First-principles data

Ba2Pt2Au2BiAsSn2 (Pm) by SOGGA11 → E_form -0.77 eV atom⁻¹
LiTlO (P6_3mc, No. 186) by r2SCAN (remark: doubtful: it includes the strain energy of another functional's geometry) → structural energy difference relative to the Pmmn form 99.22 meV atom⁻¹
Al3PAs2 (Immm) by LDA → theoretical energy band gap 0.00 eV
C12H6Se6 (C2/c, No. 15), at 2 gigapascals by LDA → volume 12.6 A^3/atom; vs measured: C12H6Se6 (C2/c) at ambient pressure: volume = 16.01 Å³/atom (295 K, diffraction)
Zr5Ru4Co (P4/mmm) by SevenNet-l3i5 (machine-learned potential) → E_form -0.58 eV atom⁻¹
BiNS2F6 (Cmmm) by HSE06+D3 (remark: doubtful: two programs disagree under rev-vdW-DF2) → volume 18.5 A^3/atom
Mn2PdFe9 (P4/mmm) by SevenNet-l3i5 (machine-learned potential) → Voigt–Reuss–Hill shear modulus 60.22 GPa, E_Hill 160.5 GPa, elastic stiffness c11 291.3 GPa, elastic stiffness c12 49.94 GPa, elastic stiffness c13 145.0 GPa, elastic stiffness c33 177.5 GPa
PbBPO5 (P3221) by HSE06 → strong-absorption onset (α = 10 μm⁻¹) 6.425 eV, reflectivity R(λ = 589 nm) 8.394 %, n(589 nm) 1.816, extinction coefficient at 589 nm 0.000, n(193 nm) 2.397, extinction coefficient at 193 nm 0.146
Ga3BP2Sb2 (Cm, No. 8) by r2SCAN → a 6.815 Å, b-axis length 3.935 Å, unit-cell parameter c 13.19 Å, ρ 5.008 g/cm3, nearest-neighbor distance averaged over all atoms 2.291 Å, lattice parameter β (conventional cell) 99.91 degrees
CHCl3 (P6_3, No. 173), at 3 gigapascals by TASK → theoretical energy band gap 6.05 eV
KCoO2 (R-3m, No. 166) by PET-MAD-S 1.6+D3(BJ) (machine-learned potential) → volume 10.9 A^3/atom; vs measured: KCoO2 (P4/nmm): volume = 14.36 Å³/atom (diffraction)
PbAl2SnO6 (Amm2, No. 38) by PBEsol → strong-absorption onset (α = 10 μm⁻¹) 2.324 eV, reflectivity R(λ = 589 nm) 20.12 %, n(589 nm) 2.591, extinction coefficient at 589 nm 0.284, n(193 nm) 2.055, extinction coefficient at 193 nm 1.200
Ti5Pb4 (I4/mmm, No. 139) by MACE-MPA-0 (machine-learned potential) → Voigt–Reuss–Hill shear modulus 40.11 GPa, E_Hill 104.4 GPa, elastic stiffness c11 119.5 GPa, elastic stiffness c12 68.79 GPa, elastic stiffness c13 72.48 GPa, elastic stiffness c33 122.2 GPa
wurtzite MgTe, uniaxial strain ∥ [11-20]: -4.5%, transverse dimensions constant by HSE06+BSE → n(589 nm) with excitonic effects 2.755
Ni3Ag2Cu2 (I4mm, No. 107) by PBEsol → E_form 0.13 eV atom⁻¹
C6Cl4S4 (P2_1/c, No. 14) by r2SCAN+D3(BJ) → ρ 2.031 g/cm3, nearest-neighbor distance averaged over all atoms 1.561 Å, a 9.022 Å, b-axis length 3.819 Å, unit-cell parameter c 16.38 Å, lattice parameter β (conventional cell) 97.71 degrees
VPt2S6 (R-3, No. 148), opposite spins on successive (10-10) layers by r2SCAN+rVV10 → ρ 6.268 g/cm3, nearest-neighbor distance averaged over all atoms 2.384 Å
GePb8C3 (P3m1), +0.5% biaxial strain in the (0001) plane by LAK → theoretical energy band gap 0.00 eV
IrNiAg3Pt2 (Cm, No. 8), constrained to the IrNiCu2Ag3 lattice by PBEsol → theoretical energy band gap 0.00 eV
inverse Heusler Fe2CoSi, +3% biaxial strain parallel to (001) by PBEsol+DMFT → highest long-lived on-site d-electron moment in the paramagnetic (PM) phase 2.393 Bohr magnetons, largest instantaneous d-shell magnetic moment 2.643 Bohr magnetons
monoclinic SrAl2O4 by mBJ → theoretical energy band gap 6.59 eV; vs measured: optical gap = 6.5 eV (onset of fundamental absorption in VUV spectra)
CsCdCoH6 (P312, No. 149), at 3 gigapascals by PBEsol+DMFT → theoretical energy band gap 1.95 eV
Mn2Ir (C2/m, No. 12) by PET-OMat-S (machine-learned potential) (remark: without LO-TO splitting) → highest-frequency Γ mode without LO–TO splitting 322 cm-1
Y3Ru2Au (P4/mmm) by PBEsol → elastic stiffness c33 158.7 GPa, elastic stiffness c44 40.62 GPa, Poisson's ratio from the Hill-averaged bulk and shear moduli 0.327, speed of sound (longitudinal, polycrystalline) 4.326 km s⁻¹, vt (polycrystal) 2.193 km s⁻¹, elastic-constant Debye temperature TD 269.5 K